Calculated properties

compound	space group	case	theory	volume [Å³ per atom]	measured
yttrium(III) oxide	Pbcn	-	DFT-LDA	13.4	Y2O3 (Ia-3): volume = 14.91 Å³/atom (diffraction)
palladium diselenide	Pa-3	+0.75% biaxial strain parallel to (110)	DFT-LDA	19.0	unstrained PdSe2 (Pbca): volume = 21.20 Å³/atom (diffraction)
LuNbSe₄	P-6m2	+0.5% biaxial strain parallel to (0001)	PBE+D3(BJ)	23.5	-
Dy2Fe5Ge8	P-3m1	-	GGA-PBE	15.7	-
B2 MgAg	Pm-3m	-	r²SCAN	18.0	volume = 16.85 Å³/atom (diffraction)
YInN2	P4/mmm	-	GGA-PBEsol	13.5	-
cubic potassium niobium oxide	-	-	GGA-PBE	13.0	KNbO3 (P4mm): volume = 12.98 Å³/atom (diffraction)
CeFeSi	P4/nmm	-	GGA-PBEsol	17.5	-
Ca₂FePd₂Sb₄	I4/mmm	-	GGA-PBE	23.3	-
HfTaMoSi₆	P2	+3.6% biaxial strain parallel to (100)	GGA-PBEsol	15.2	-
SrPd₅	P6/mmm	-	MACE-MPA-0 (machine-learned potential)	19.3	volume = 18.37 Å³/atom (diffraction)
AlNb₂	P6₃/mmc	-	GGA-PBEsol	16.8	-